Computed values

PtAu3 (Pmm2) by BEEF-vdW => mean atomic volume 17.9 A^3/atom
SrLaAg2Bi2 (P-3m1) by DFT (r2SCAN) => mean atomic volume 29.5 A^3/atom
orthorhombic tridymite (silica) (C2221) by DFT (LDA) => mean atomic volume 13.0 A^3/atom [measured: volume = 15.08 Å³/atom (diffraction)]
Na2LiRhCl6 (R3) by DFT-PBEsol => mean atomic volume 23.6 A^3/atom
ordered Ga0.75Al0.25N (Amm2), uniaxial strain ε = +1.5% along [001] by GFN1-xTB (tight binding) => mean atomic volume 12.8 A^3/atom
Pb4MgSe5 (R-3m) by PET-OMAD-S (machine-learned potential) => mean atomic volume 26.7 A^3/atom
NbPt2 (Immm) by rVV10 => mean atomic volume 16.6 A^3/atom [measured: volume = 15.60 Å³/atom (diffraction)]
La3In2 (Immm), -2.4% biaxial strain parallel to (010) by BLYP (remark: doubtful: it relaxed to a cell whose proportions differ from the given one's by over 8%) => mean atomic volume 34.4 A^3/atom
tin monosulfide (SnS) (P3m1) by r²SCAN+rVV10 => mean atomic volume 27.7 A^3/atom [measured: SnS (Pnma): volume = 24.54 Å³/atom (diffraction)]
CsBC (P-6m2) by mBEEF => mean atomic volume 15.1 A^3/atom
Hf2Nb2N3 (Imm2) by AM05 => mean atomic volume 12.4 A^3/atom
Au2Cu3 (I4/mmm), at 6 GPa by hybrid DFT (HSE06) => mean atomic volume 13.7 A^3/atom
Ge3Si7 (R3m), -0.75% biaxial strain in the (0001) plane by DFT (LDA) => mean atomic volume 20.4 A^3/atom
Hf4AgZnN2 (P-6m2) by hybrid DFT (HSE06) => mean atomic volume 16.0 A^3/atom
MoRu3Al2 (Cmmm) by r²SCAN+SOC => mean atomic volume 13.8 A^3/atom
SrTeSO6 (R3) by DFT (LDA) => mean atomic volume 20.2 A^3/atom
FeIr4 (R-3m) by r²SCAN+rVV10 => mean atomic volume 13.7 A^3/atom
Zr2CoNi (P21/m), at 12 GPa by DFT-PBEsol => mean atomic volume 14.8 A^3/atom
Ti2Sn (P63/mmc) by hybrid DFT (HSE06) => mean atomic volume 17.9 A^3/atom [measured: volume = 17.81 Å³/atom (diffraction)]
CdGe4Te5 (I4/mmm) by HSEsol => mean atomic volume 25.9 A^3/atom
CuSbS (Pnma) by DFT-PBEsol => mean atomic volume 21.8 A^3/atom
CdBe7S5Se3 (P3m1) by DFT-PBEsol => mean atomic volume 16.3 A^3/atom
Co3Ni (Pm-3m) by revTPSS => mean atomic volume 10.4 A^3/atom
GaBP2 (P3m1), +1.5% biaxial strain parallel to (0001) by DFT (LDA) => mean atomic volume 15.7 A^3/atom